Relaxed structures from a DFT study of Sn on Se's site in Bi2Se3 (R-3m)

They can include metastable forms and reference structures, such as a clean host or a free molecule. Learned potentials proposed many of the starting structures, and made any amorphous part.

A periodic cell (Bi38Se56Sn, charge -1, atomic moments summing to 0.7 μB), relaxed in r2SCAN+rVV10:
95
Lattice="-4.1447 9.5717 -9.76 -14.5063 3.5894 0 -4.1447 11.9646 9.76" pbc="T T T"
Bi -16.567 11.958 -7.829
Bi -12.464 11.973 -7.814
Bi -8.314 11.973 -7.832
Se -4.164 7.182 -6.259
Se -6.216 10.745 -6.259
Se -14.514 10.791 -6.271
Se -10.374 10.769 -6.279
Se -12.403 14.367 -6.279
Se -8.29 14.364 -6.305
Se -16.641 14.333 -6.241
Sn -4.133 9.572 -4.026
Se -16.537 16.8 -3.553
Se -6.252 5.917 -3.544
Se -10.372 5.969 -3.488
Se -16.552 9.509 -3.545
Se -12.434 9.559 -3.492
Se -8.358 9.571 -3.544
Se -14.444 13.17 -3.55
Se -10.359 13.153 -3.489
Se -6.255 13.204 -3.547
Se -12.425 16.753 -3.503
Se -8.28 16.752 -3.5
Bi -6.209 8.379 -2.189
Bi -16.584 11.969 -2.18
Bi -18.646 15.54 -2.182
Bi -10.361 15.554 -1.954
Bi -12.438 4.781 -1.926
Bi -8.297 4.776 -1.927
Bi -4.143 4.794 -1.936
Bi -14.502 8.371 -1.926
Bi -10.37 8.367 -1.929
Bi -12.431 11.959 -1.937
Bi -8.274 11.956 -1.928
Bi -14.514 15.55 -1.944
Bi -6.212 15.557 -1.94
Bi -12.428 19.141 -1.948
Bi -8.288 19.143 -1.935
Bi -16.582 19.15 -1.939
Se -10.379 3.578 0.005
Se -6.206 3.582 -0.017
Se -2.091 3.579 -0.024
Se -8.345 7.139 0.033
Se -12.441 7.157 0.009
Se -4.142 7.164 -0.034
Se -14.456 10.732 0.023
Se -10.348 10.761 -0.018
Se -6.219 10.767 -0.037
Se -16.562 14.361 -0.036
Se -12.433 14.36 -0.028
Se -8.293 14.353 -0.024
Se -14.499 17.944 -0.023
Se -10.365 17.943 -0.011
Se -18.651 18.004 0.02
Se -20.736 21.541 0
Se -16.581 21.546 -0.003
Se -12.437 21.533 -0.01
Se -8.309 21.527 -0.005
Bi -4.15 9.562 1.842
Bi -14.501 5.99 1.93
Bi -10.306 6.029 1.937
Bi -6.197 6.005 1.876
Bi -16.599 9.592 1.862
Bi -12.466 9.579 1.922
Bi -8.27 9.57 1.886
Bi -10.374 13.13 1.932
Bi -6.208 13.115 1.857
Bi -14.539 13.152 1.864
Bi -16.599 16.716 1.864
Bi -12.452 16.733 1.92
Bi -8.285 16.714 1.93
Bi -18.658 20.287 1.908
Bi -14.534 20.332 1.928
Bi -10.378 20.324 1.909
Se -6.188 8.381 3.445
Se -16.595 11.968 3.438
Se -18.653 15.529 3.438
Se -14.523 8.373 3.474
Se -10.322 8.385 3.482
Se -12.442 11.969 3.475
Se -8.278 11.958 3.459
Se -14.525 15.539 3.451
Se -10.37 15.533 3.473
Se -6.231 15.524 3.467
Se -16.58 19.126 3.473
Se -12.453 19.129 3.472
Se -14.505 10.775 6.26
Se -10.363 10.768 6.262
Se -6.211 10.764 6.254
Se -16.578 14.355 6.267
Se -12.443 14.352 6.272
Se -8.293 14.351 6.264
Se -18.645 17.942 6.269
Bi -14.509 13.161 7.835
Bi -10.359 13.156 7.821
Bi -6.219 13.156 7.816

A periodic cell (Bi38Se56Sn, charge +1, atomic moments summing to 0.7 μB), relaxed in r2SCAN+rVV10:
95
Lattice="-4.1447 9.5717 -9.76 -14.5063 3.5894 0 -4.1447 11.9646 9.76" pbc="T T T"
Se -4.151 9.58 -9.734
Bi -16.584 11.943 -7.807
Bi -12.465 11.971 -7.796
Bi -8.338 11.984 -7.803
Se -14.51 10.774 -6.26
Se -10.371 10.772 -6.254
Se -12.396 14.397 -6.277
Se -8.275 14.372 -6.276
Se -4.162 7.259 -6.185
Se -6.116 10.69 -6.154
Se -16.698 14.311 -6.15
Sn -3.998 9.685 -4.178
Se -6.26 5.945 -3.474
Se -10.358 5.955 -3.462
Se -16.534 9.465 -3.541
Se -12.434 9.538 -3.483
Se -8.345 9.573 -3.48
Se -14.466 13.147 -3.537
Se -10.37 13.168 -3.484
Se -6.286 13.261 -3.53
Se -16.575 16.825 -3.528
Se -12.453 16.755 -3.485
Se -8.296 16.777 -3.486
Bi -16.548 11.875 -2.184
Bi -18.71 15.625 -2.178
Bi -6.214 8.379 -2.092
Bi -8.336 4.75 -1.92
Bi -4.147 4.764 -1.905
Bi -14.486 8.324 -1.91
Bi -10.409 8.361 -1.914
Bi -12.425 11.955 -1.935
Bi -8.311 11.969 -1.907
Bi -14.542 15.544 -1.91
Bi -10.387 15.571 -1.942
Bi -6.241 15.607 -1.913
Bi -12.445 19.133 -1.936
Bi -8.313 19.149 -1.923
Bi -16.598 19.172 -1.917
Se -4.165 7.185 -0.059
Se -6.227 10.771 -0.054
Se -10.367 3.595 0.042
Se -2.084 3.572 0.013
Se -12.434 7.158 0.027
Se -8.314 7.161 0.045
Se -14.511 10.758 -0.032
Se -10.356 10.783 -0.02
Se -16.589 14.355 -0.046
Se -12.446 14.363 -0.032
Se -8.304 14.414 0.036
Se -14.506 17.939 -0.013
Se -10.362 17.948 0.016
Se -18.663 17.972 0.003
Se -16.588 21.549 0.026
Se -12.431 21.541 0.021
Se -20.747 21.558 0.044
Se -6.143 3.558 0.059
Bi -14.527 5.989 1.948
Bi -6.161 6.028 1.924
Bi -10.239 6.076 1.918
Bi -16.587 9.599 1.882
Bi -12.465 9.6 1.923
Bi -8.247 9.623 1.924
Bi -4.125 9.588 1.86
Bi -6.2 13.137 1.901
Bi -14.548 13.176 1.864
Bi -16.59 16.716 1.869
Bi -12.451 16.74 1.933
Bi -18.639 20.296 1.925
Bi -14.531 20.334 1.949
Bi -10.38 20.319 1.929
Bi -10.381 13.152 1.959
Bi -8.294 16.692 1.955
Se -16.596 11.979 3.445
Se -14.526 8.409 3.47
Se -10.333 8.418 3.468
Se -6.191 8.409 3.467
Se -12.459 11.974 3.475
Se -8.284 11.982 3.49
Se -18.648 15.534 3.455
Se -14.526 15.539 3.458
Se -10.377 15.541 3.503
Se -6.222 15.521 3.484
Se -16.576 19.117 3.484
Se -12.446 19.131 3.491
Se -14.523 10.796 6.285
Se -10.372 10.769 6.277
Se -6.225 10.765 6.271
Se -8.303 14.341 6.285
Se -16.585 14.351 6.286
Se -12.45 14.352 6.293
Se -18.646 17.918 6.278
Bi -10.364 13.138 7.838
Bi -6.236 13.14 7.837
Bi -16.612 16.721 7.847
Bi -14.524 13.163 7.857

A periodic cell (Bi38Se56Sn, charge +3, atomic moments summing to 0.7 μB), relaxed in r2SCAN+rVV10:
95
Lattice="-4.1447 9.5717 -9.76 -14.5063 3.5894 0 -4.1447 11.9646 9.76" pbc="T T T"
Bi -16.556 11.958 -7.971
Bi -8.418 12.03 -7.912
Bi -12.45 11.964 -7.814
Se -4.151 7.269 -6.262
Se -14.541 10.755 -6.27
Se -10.38 10.786 -6.278
Se -16.601 14.336 -6.311
Se -12.468 14.367 -6.273
Se -6.141 10.728 -6.247
Se -8.311 14.349 -6.244
Sn -4.142 9.56 -4.815
Se -10.35 5.99 -3.499
Se -6.216 6.026 -3.459
Se -16.587 9.595 -3.454
Se -12.431 9.566 -3.495
Se -8.263 9.576 -3.457
Se -10.362 13.164 -3.493
Se -12.469 16.742 -3.48
Se -8.329 16.751 -3.512
Se -14.556 13.135 -3.446
Se -6.212 13.158 -3.445
Se -16.627 16.734 -3.44
Bi -8.316 4.813 -1.99
Bi -14.499 8.339 -1.967
Bi -6.251 15.591 -1.992
Bi -8.307 19.149 -1.965
Bi -4.145 4.801 -1.936
Bi -10.373 8.4 -1.941
Bi -6.158 8.407 -1.892
Bi -8.3 11.933 -1.93
Bi -12.421 11.972 -1.943
Bi -14.534 15.545 -1.901
Bi -10.402 15.542 -1.95
Bi -12.455 19.131 -1.935
Bi -16.564 19.169 -1.939
Bi -16.498 11.902 -1.775
Bi -18.664 15.679 -1.765
Se -14.596 10.806 -0.068
Se -18.666 17.853 -0.067
Se -10.365 3.603 0.003
Se -2.083 3.59 0.013
Se -12.441 7.188 -0.006
Se -8.266 7.2 0.006
Se -4.176 7.172 0.04
Se -10.39 10.768 -0.004
Se -6.254 10.763 0.044
Se -12.446 14.344 0.01
Se -14.527 17.947 0.012
Se -10.363 17.949 0.017
Se -20.732 21.526 0
Se -16.599 21.526 -0.001
Se -12.44 21.551 0.017
Se -6.202 3.578 0.072
Se -16.59 14.355 0.053
Se -8.295 14.393 0.062
Bi -14.506 6.037 1.815
Bi -10.246 6.04 1.828
Bi -8.298 16.601 1.847
Bi -10.429 20.313 1.821
Bi -12.436 16.75 1.926
Bi -14.527 20.341 1.933
Bi -6.211 6.022 1.996
Bi -16.615 9.566 1.982
Bi -12.411 9.554 1.99
Bi -8.281 9.615 1.966
Bi -4.144 9.572 1.99
Bi -10.403 13.145 1.951
Bi -6.222 13.119 2.022
Bi -14.515 13.182 1.985
Bi -16.553 16.741 1.993
Bi -18.652 20.382 1.996
Se -14.516 8.364 3.478
Se -10.388 8.364 3.492
Se -6.249 8.4 3.539
Se -12.448 11.95 3.522
Se -16.587 11.961 3.527
Se -8.313 11.971 3.537
Se -18.642 15.547 3.544
Se -10.363 15.541 3.479
Se -6.229 15.544 3.498
Se -14.497 15.558 3.529
Se -16.583 19.155 3.516
Se -12.433 19.152 3.467
Se -18.663 17.934 6.245
Se -14.514 10.776 6.259
Se -10.366 10.777 6.263
Se -6.244 10.766 6.267
Se -16.587 14.352 6.26
Se -12.436 14.368 6.271
Se -8.314 14.374 6.272
Bi -14.518 13.149 7.817
Bi -10.385 13.162 7.812
Bi -6.246 13.165 7.798
Bi -16.601 16.736 7.8
Se -18.651 15.559 9.737

A periodic cell (Bi20Se29Sn, charge +2), relaxed in r2SCAN+rVV10 with forces of up to 0.14 eV/Å left:
50
Lattice="-10.3616 3.5894 0 -4.1447 -4.7858 -9.76 -6.217 -5.9823 9.76" pbc="T T T"
Bi -12.421 -2.44 -7.921
Bi -8.403 -2.38 -7.917
Se -14.513 -3.597 -6.302
Se -10.385 -3.572 -6.289
Se -6.117 -3.593 -6.232
Se -12.475 0.005 -6.228
Sn -14.466 -1.206 -4.737
Se -8.253 -4.809 -3.455
Se -12.432 -4.736 -3.452
Se -6.201 -1.229 -3.489
Se -16.563 -4.728 -3.446
Se -10.4 -1.238 -3.437
Bi -18.686 -5.982 -1.985
Bi -14.508 -5.969 -1.962
Bi -4.179 -2.541 -1.962
Bi -10.369 -6.016 -1.949
Bi -8.243 -2.395 -1.941
Bi -10.382 1.217 -1.944
Bi -6.252 -5.943 -1.817
Bi -12.317 -2.428 -1.771
Se -10.338 -10.745 -0.019
Se -12.419 -7.185 0.006
Se -8.232 -7.129 -0.046
Se -10.436 -3.59 -0.046
Se -6.251 -3.582 0.043
Se -12.43 0.009 0.027
Se -8.282 0.014 0.004
Se -4.146 0.024 0.008
Se -16.543 -7.164 0.075
Se -14.539 -3.602 0.089
Bi -2.106 -1.219 1.839
Bi -10.353 -8.322 1.857
Bi -16.468 -4.725 1.936
Bi -10.355 -1.265 1.905
Bi -6.219 -1.188 1.943
Bi -12.451 -4.821 2.004
Bi -8.234 -4.778 2.027
Bi -14.466 -1.16 1.983
Se -14.529 -5.957 3.519
Se -10.35 -6.001 3.507
Se -6.196 -5.929 3.537
Se -12.401 -2.376 3.51
Se -8.289 -2.367 3.514
Se -4.112 -2.335 3.499
Se -8.354 -7.233 6.296
Se -14.514 -3.6 6.259
Se -10.371 -3.58 6.263
Se -6.229 -3.618 6.265
Bi -12.439 -4.801 7.797
Bi -8.341 -4.812 7.838

A periodic cell (Bi20Se29Sn, charge +2), relaxed in r2SCAN+rVV10:
50
Lattice="-10.3616 3.5894 0 -4.1447 -4.7858 -9.76 -6.217 -5.9823 9.76" pbc="T T T"
Bi -12.41 -2.38 -7.876
Bi -8.345 -2.296 -7.837
Se -10.342 -3.547 -6.282
Se -6.264 -3.529 -6.325
Se -14.506 -3.433 -6.199
Se -12.587 -0.062 -6.124
Sn -14.324 -1.341 -4.428
Se -12.417 -4.876 -3.582
Se -8.306 -4.756 -3.454
Se -16.583 -4.744 -3.47
Se -10.226 -1.191 -3.541
Se -6.202 -1.176 -3.466
Bi -12.377 -2.376 -2.31
Bi -18.666 -5.985 -1.961
Bi -10.414 -5.984 -1.974
Bi -14.518 -5.96 -1.94
Bi -6.342 -5.968 -1.874
Bi -8.246 -2.358 -1.884
Bi -4.162 -2.253 -1.861
Bi -10.369 1.218 -1.904
Se -8.17 -7.103 -0.085
Se -4.152 -0.092 -0.106
Se -10.337 -10.729 -0.028
Se -16.597 -7.156 -0.016
Se -12.413 -7.167 -0.008
Se -6.184 -3.588 0.042
Se -12.397 0.003 -0.001
Se -8.284 0.048 0.034
Se -14.528 -3.618 0.077
Se -10.275 -3.552 0.124
Bi -2.084 -1.212 1.845
Bi -16.419 -4.653 1.874
Bi -10.351 -1.328 1.857
Bi -10.427 -8.376 1.963
Bi -12.361 -4.784 1.957
Bi -8.261 -4.763 1.982
Bi -14.455 -1.159 1.952
Bi -6.233 -1.206 1.969
Se -14.483 -5.967 3.485
Se -10.341 -5.996 3.521
Se -6.113 -5.967 3.511
Se -12.379 -2.398 3.493
Se -8.278 -2.381 3.516
Se -4.101 -2.337 3.485
Se -14.531 -3.571 6.237
Se -6.21 -3.549 6.24
Se -8.302 -7.167 6.296
Se -10.375 -3.565 6.261
Bi -12.479 -4.714 7.783
Bi -8.286 -4.732 7.789

A periodic cell (Bi38Se56Sn, charge +2), relaxed in r2SCAN+rVV10:
95
Lattice="-4.1447 9.5717 -9.76 -14.5063 3.5894 0 -4.1447 11.9646 9.76" pbc="T T T"
Bi -16.568 11.946 -7.942
Bi -12.416 11.972 -7.852
Bi -8.343 11.979 -7.86
Se -14.51 10.737 -6.32
Se -10.364 10.766 -6.301
Se -6.263 10.806 -6.308
Se -12.369 14.345 -6.317
Se -8.254 14.35 -6.296
Se -4.141 7.333 -6.203
Se -16.685 14.326 -6.196
Sn -3.889 9.41 -4.47
Se -10.381 5.992 -3.476
Se -6.25 6.003 -3.456
Se -16.528 9.469 -3.519
Se -12.454 9.581 -3.468
Se -14.369 13.154 -3.529
Se -12.421 16.746 -3.46
Se -8.308 16.775 -3.487
Se -8.331 9.588 -3.436
Se -10.344 13.166 -3.436
Se -6.225 13.206 -3.436
Se -16.578 16.759 -3.442
Bi -16.494 11.947 -2.252
Bi -8.311 4.734 -1.978
Bi -6.236 15.613 -1.98
Bi -12.441 4.785 -1.928
Bi -4.141 4.812 -1.911
Bi -14.484 8.361 -1.882
Bi -10.451 8.379 -1.932
Bi -12.393 11.964 -1.873
Bi -8.294 11.953 -1.907
Bi -14.488 15.552 -1.897
Bi -10.366 15.576 -1.919
Bi -12.409 19.142 -1.925
Bi -16.524 19.197 -1.95
Bi -8.294 19.171 -1.935
Bi -6.362 8.334 -1.849
Bi -18.638 15.695 -1.842
Se -18.655 17.834 -0.107
Se -14.505 3.591 0.003
Se -10.367 3.597 0.021
Se -6.239 3.601 -0.031
Se -2.082 3.592 -0.007
Se -12.402 7.146 0.032
Se -8.263 7.192 -0.029
Se -4.148 7.184 -0.016
Se -10.316 10.749 0.026
Se -6.208 10.754 0.001
Se -16.565 14.341 -0.034
Se -12.41 14.359 0.008
Se -14.498 17.936 -0.021
Se -10.342 17.961 0.026
Se -16.583 21.516 -0.022
Se -12.438 21.537 -0.011
Se -20.739 21.558 0.027
Se -14.429 10.73 0.054
Se -8.272 14.421 0.075
Bi -14.585 6.021 1.879
Bi -6.099 6.007 1.902
Bi -16.563 9.596 1.897
Bi -12.469 9.569 1.907
Bi -4.112 9.558 1.901
Bi -14.509 13.139 1.894
Bi -10.404 13.112 1.946
Bi -8.298 16.598 1.88
Bi -16.546 16.681 1.897
Bi -12.437 16.745 1.917
Bi -14.535 20.329 1.914
Bi -10.435 20.375 1.888
Bi -10.256 6.011 1.971
Bi -8.262 9.597 1.994
Bi -6.202 13.093 1.968
Bi -18.636 20.356 1.955
Se -16.581 19.123 3.448
Se -10.294 8.334 3.485
Se -14.519 8.37 3.459
Se -6.156 8.368 3.472
Se -16.558 11.965 3.46
Se -12.445 11.955 3.483
Se -8.279 11.965 3.516
Se -18.612 15.529 3.472
Se -14.497 15.541 3.457
Se -10.36 15.526 3.461
Se -6.197 15.507 3.451
Se -12.446 19.151 3.457
Se -14.503 10.791 6.277
Se -10.33 10.78 6.272
Se -6.215 10.777 6.28
Se -12.444 14.34 6.261
Se -16.579 14.361 6.286
Se -8.292 14.377 6.299
Se -18.645 17.957 6.301
Bi -14.511 13.164 7.829
Bi -10.349 13.177 7.826
Bi -6.213 13.171 7.817

A periodic cell (Bi38Se56Sn, charge +4), relaxed in r2SCAN+rVV10:
95
Lattice="-4.1447 9.5717 -9.76 -14.5063 3.5894 0 -4.1447 11.9646 9.76" pbc="T T T"
Bi -16.558 11.954 -8.006
Bi -8.447 12.036 -7.929
Bi -12.463 11.975 -7.821
Se -4.131 7.303 -6.284
Se -6.097 10.746 -6.266
Se -14.544 10.76 -6.307
Se -10.382 10.801 -6.301
Se -16.602 14.349 -6.255
Se -12.46 14.397 -6.294
Se -8.298 14.37 -6.259
Sn -4.133 9.585 -4.864
Se -10.349 6.001 -3.5
Se -12.441 9.599 -3.5
Se -10.328 13.19 -3.469
Se -12.444 16.768 -3.463
Se -8.315 16.779 -3.492
Se -6.232 6.011 -3.432
Se -16.565 9.605 -3.437
Se -8.273 9.592 -3.429
Se -14.499 13.158 -3.416
Se -6.199 13.196 -3.431
Se -16.595 16.793 -3.42
Bi -8.336 4.766 -2.02
Bi -14.491 8.355 -1.964
Bi -10.424 8.426 -1.971
Bi -6.236 15.616 -1.987
Bi -8.297 19.184 -1.961
Bi -4.125 4.822 -1.918
Bi -12.363 12.009 -1.925
Bi -8.263 11.961 -1.905
Bi -14.495 15.585 -1.888
Bi -10.372 15.574 -1.939
Bi -16.533 19.218 -1.928
Bi -12.434 19.156 -1.93
Bi -6.336 8.315 -1.776
Bi -16.413 11.93 -1.782
Bi -18.613 15.751 -1.786
Se -14.586 10.827 -0.067
Se -18.654 17.873 -0.066
Se -14.496 3.618 -0.031
Se -10.358 3.624 0.006
Se -2.067 3.607 0.02
Se -12.425 7.198 -0.011
Se -8.26 7.213 -0.03
Se -4.16 7.19 0.036
Se -10.359 10.778 -0.008
Se -6.222 10.777 0.027
Se -16.575 14.379 0.037
Se -12.431 14.364 0.004
Se -14.51 17.971 0.007
Se -10.353 17.969 0.016
Se -20.729 21.563 0.005
Se -16.588 21.561 0.001
Se -12.431 21.573 0.017
Se -6.186 3.596 0.072
Se -8.281 14.424 0.063
Bi -14.51 6.069 1.785
Bi -10.432 20.319 1.805
Bi -10.276 6.025 1.874
Bi -10.408 13.151 1.928
Bi -8.31 16.599 1.852
Bi -12.448 16.766 1.919
Bi -14.543 20.35 1.922
Bi -6.165 6.038 2.001
Bi -16.609 9.596 1.967
Bi -12.393 9.567 1.97
Bi -4.129 9.59 1.961
Bi -8.25 9.663 1.97
Bi -6.211 13.138 1.993
Bi -14.522 13.201 1.972
Bi -16.557 16.75 1.973
Bi -18.649 20.381 1.972
Se -14.498 8.385 3.44
Se -12.427 19.171 3.441
Se -10.359 8.38 3.46
Se -6.219 8.425 3.519
Se -16.572 11.985 3.504
Se -12.44 11.962 3.489
Se -8.298 11.995 3.513
Se -10.366 15.542 3.453
Se -6.213 15.55 3.468
Se -18.629 15.564 3.511
Se -14.493 15.574 3.51
Se -16.583 19.166 3.491
Se -14.504 10.802 6.279
Se -10.346 10.806 6.274
Se -6.237 10.792 6.278
Se -16.578 14.368 6.269
Se -12.425 14.357 6.263
Se -8.298 14.397 6.297
Se -18.655 17.949 6.259
Bi -14.507 13.167 7.821
Bi -10.352 13.182 7.82
Bi -6.223 13.181 7.807
Bi -16.596 16.747 7.8

A periodic cell (Bi20Se29Sn, charge +4), relaxed in r2SCAN+rVV10 with forces of up to 0.14 eV/Å left:
50
Lattice="-10.3616 3.5894 0 -4.1447 -4.7858 -9.76 -6.217 -5.9823 9.76" pbc="T T T"
Bi -12.462 -2.551 -7.958
Bi -8.401 -2.335 -7.752
Se -12.489 -0.007 -6.583
Se -14.512 -3.575 -6.244
Se -10.422 -3.57 -6.245
Se -6.211 -3.538 -6.235
Sn -13.057 -0.302 -4.089
Se -16.688 -4.813 -3.534
Se -12.501 -4.75 -3.481
Se -8.32 -4.81 -3.513
Se -10.532 -1.179 -3.464
Se -6.197 -1.221 -3.427
Bi -18.75 -6.028 -1.977
Bi -14.624 -5.96 -1.996
Bi -10.434 -6 -2.041
Bi -6.373 -6.079 -1.94
Bi -8.194 -2.47 -1.883
Bi -10.351 1.226 -1.798
Bi -12.328 -2.551 -1.687
Bi -4.232 -2.193 -1.638
Se -12.512 -7.186 -0.061
Se -8.195 -7.086 -0.145
Se -16.608 -7.181 0.018
Se -14.557 -3.574 0.033
Se -10.423 -3.606 -0.035
Se -6.318 -3.574 -0.014
Se -8.327 -0.065 -0.008
Se -4.19 0.002 -0.004
Se -12.456 -0.002 0.077
Bi -16.454 -4.693 1.834
Bi -10.583 -8.327 1.861
Bi -12.462 -4.738 2.016
Bi -14.49 -1.172 2.011
Bi -10.388 -1.186 2.002
Bi -6.254 -1.219 2.04
Bi -2.075 -1.214 1.987
Bi -8.285 -4.804 2.059
Se -14.554 -5.953 3.521
Se -10.426 -5.988 3.504
Se -6.241 -5.969 3.531
Se -4.159 -2.375 3.54
Se -12.48 -2.384 3.562
Se -8.316 -2.402 3.554
Se -6.293 -3.62 6.234
Se -8.351 -7.283 6.297
Se -14.594 -3.625 6.258
Se -10.414 -3.564 6.256
Bi -12.494 -4.725 7.786
Bi -8.347 -4.635 7.89
Se -6.276 -5.965 9.745

A periodic cell (Bi38Se56Sn, charge +4), relaxed in r2SCAN+rVV10:
95
Lattice="-4.1447 9.5717 -9.76 -14.5063 3.5894 0 -4.1447 11.9646 9.76" pbc="T T T"
Bi -16.607 11.799 -8.028
Bi -12.424 12.004 -7.855
Bi -8.323 11.952 -7.86
Se -16.516 14.385 -6.618
Se -4.105 7.2 -6.333
Se -14.516 10.771 -6.324
Se -10.366 10.78 -6.302
Se -6.174 10.795 -6.334
Se -12.436 14.371 -6.33
Se -8.291 14.354 -6.256
Sn -17.068 14.091 -4.103
Se -10.358 5.963 -3.533
Se -6.229 6.007 -3.499
Se -12.433 9.596 -3.516
Se -8.263 9.577 -3.498
Se -10.323 13.166 -3.474
Se -8.307 16.767 -3.517
Se -16.571 9.598 -3.433
Se -14.595 13.199 -3.423
Se -6.161 13.171 -3.441
Se -16.592 16.669 -3.424
Se -12.433 16.762 -3.437
Bi -8.312 4.729 -2.006
Bi -4.169 4.801 -1.957
Bi -14.476 8.327 -1.999
Bi -10.402 8.366 -2.032
Bi -6.246 15.589 -2.007
Bi -8.291 19.165 -1.965
Bi -6.335 8.321 -1.925
Bi -12.276 11.944 -1.874
Bi -8.254 11.982 -1.928
Bi -10.328 15.574 -1.921
Bi -12.404 19.164 -1.913
Bi -16.528 19.327 -1.865
Bi -14.418 15.615 -1.788
Bi -16.474 11.804 -1.654
Bi -18.711 15.735 -1.634
Se -12.396 7.205 -0.056
Se -8.171 7.266 -0.121
Se -10.393 10.786 -0.082
Se -16.579 21.506 -0.056
Se -10.331 3.622 -0.038
Se -6.214 3.605 0.002
Se -2.094 3.631 -0.027
Se -4.148 7.178 0.023
Se -14.528 10.782 -0.04
Se -6.233 10.788 0.019
Se -12.425 14.349 -0.009
Se -8.27 14.366 -0.008
Se -18.647 17.933 -0.027
Se -14.513 17.964 0.002
Se -10.348 17.951 -0.003
Se -20.705 21.5 -0.026
Se -12.426 21.567 -0.002
Se -16.573 14.366 0.055
Bi -14.658 6.06 1.746
Bi -10.22 6.058 1.768
Bi -10.368 13.177 1.918
Bi -8.305 16.72 1.911
Bi -12.414 16.777 1.921
Bi -10.35 20.347 1.894
Bi -14.486 20.351 1.94
Bi -6.151 5.973 1.96
Bi -12.4 9.535 1.969
Bi -16.609 9.585 1.976
Bi -8.238 9.635 1.974
Bi -4.13 9.595 1.961
Bi -14.502 13.19 1.978
Bi -6.234 13.177 1.972
Bi -16.549 16.736 1.992
Bi -18.633 20.361 2.018
Se -14.503 8.366 3.439
Se -10.337 8.375 3.441
Se -6.243 8.391 3.486
Se -12.408 11.949 3.462
Se -16.575 11.982 3.499
Se -8.303 11.984 3.496
Se -18.652 15.566 3.494
Se -14.473 15.564 3.499
Se -10.36 15.55 3.463
Se -6.211 15.57 3.492
Se -16.548 19.161 3.498
Se -12.407 19.161 3.461
Se -12.417 14.344 6.241
Se -16.591 14.366 6.249
Se -18.65 17.929 6.237
Se -14.488 10.8 6.277
Se -10.343 10.809 6.299
Se -6.223 10.778 6.268
Se -8.286 14.387 6.261
Bi -14.511 13.192 7.775
Bi -10.314 13.205 7.829
Bi -6.214 13.167 7.798
Bi -16.575 16.751 7.79
Se -18.641 15.561 9.715

A periodic cell (Bi20Se29Sn, charge +4), relaxed in r2SCAN+rVV10 with forces of up to 0.15 eV/Å left:
50
Lattice="-10.3616 3.5894 0 -4.1447 -4.7858 -9.76 -6.217 -5.9823 9.76" pbc="T T T"
Bi -12.501 -2.535 -7.918
Bi -8.445 -2.288 -7.802
Se -12.501 -0.08 -6.37
Se -10.405 -3.567 -6.264
Se -6.051 -3.523 -6.275
Se -14.494 -3.637 -6.205
Sn -3.962 -3.539 -4.428
Se -16.635 -4.83 -3.492
Se -12.458 -4.787 -3.48
Se -8.299 -4.842 -3.51
Se -10.366 -1.287 -3.464
Se -6.098 -1.283 -3.411
Bi -18.744 -6.055 -2
Bi -14.564 -5.979 -1.956
Bi -10.416 -6.047 -2.012
Bi -6.353 -6.077 -1.922
Bi -12.279 -2.486 -1.851
Bi -8.217 -2.458 -1.937
Bi -10.372 1.117 -1.928
Bi -4.177 -2.253 -1.471
Se -12.452 -7.24 -0.055
Se -8.165 -7.107 -0.125
Se -10.463 -3.592 -0.102
Se -8.317 -0.058 -0.016
Se -4.143 0.009 0.045
Se -0.03 -0.03 -0.033
Se -16.57 -7.235 0.076
Se -14.552 -3.612 0.078
Se -6.268 -3.624 0.068
Se -12.402 -0.011 0.116
Bi -10.401 -8.366 1.723
Bi -16.458 -4.666 1.889
Bi -12.429 -4.798 1.982
Bi -2.011 -1.288 1.99
Bi -14.476 -1.191 2.01
Bi -10.353 -1.249 2.028
Bi -6.233 -1.228 2.024
Bi -8.244 -4.798 2.069
Se -14.536 -5.962 3.519
Se -10.369 -6.041 3.464
Se -12.437 -2.437 3.547
Se -4.123 -2.383 3.534
Se -6.22 -5.974 3.57
Se -8.278 -2.414 3.584
Se -6.249 -3.666 6.216
Se -8.449 -7.323 6.309
Se -14.539 -3.662 6.257
Se -10.399 -3.579 6.265
Bi -12.454 -4.755 7.821
Bi -8.345 -4.757 7.804
